Calculated properties

VCr7 in I4/mmm, at 4 GPa by SevenNet-l3i5 (machine-learned potential) → cell volume per atom 12 Å^3/atom
C14H22Cl2Cu2N4O2 in P-1, 2 GPa by PET-OMat-S+D3(BJ) (machine-learned potential) → cell volume per atom 8 Å^3/atom; vs measured: C14H22Cl2Cu2N4O2 (P-1) at ambient pressure: volume = 9.98 Å³/atom (293 K, diffraction)